Computed values

Compound, Space group, Theory, Volume [A^3/atom], lab value
alpha-LiAlO2, "R-3m, No. 166", CHGNet 0.3.0 (machine-learned potential), 8.3, LiAlO2 (P41212): volume 10.52 Å³/atom (diffraction)
ordered GaP0.8Sb0.2, "I-4m2, No. 119", GGA-PBEsol, 21.6, -
ordered Cd0.5Hg0.5Se, "Pmn21, No. 31", PET-MAD-S 1.6 (machine-learned potential), 29.3, -
CuAg4Al, "Pm, No. 6", LDA, 15.2, -
ordered W0.25Mo0.75, "P4/mmm, No. 123", PET-OMAD-S (machine-learned potential), 15.4, -
ordered Li9Si3.5Ge0.5, "P3m1, No. 156", PW91, 15.3, -
ordered Mn3Fe3GaAs0.5P0.5, "I-42m, No. 121", GGA-PBEsol, 11.4, -
Si2GeC, P-4m2, revPBE, 15.4, -
ordered InSb0.25P0.75, "P-43m, No. 215", revPBE+D3(BJ), 27.7, -
ordered Ge0.5Si0.5O2, "Pmn21, No. 31", GGA-PBEsol, 8.7, -
B1 PbS, -, GGA-PBEsol, 25.7, "volume 25.91 Å³/atom (150 K, diffraction)"
Al4N3F3, "C2, No. 5", GGA-PBE, 10.0, -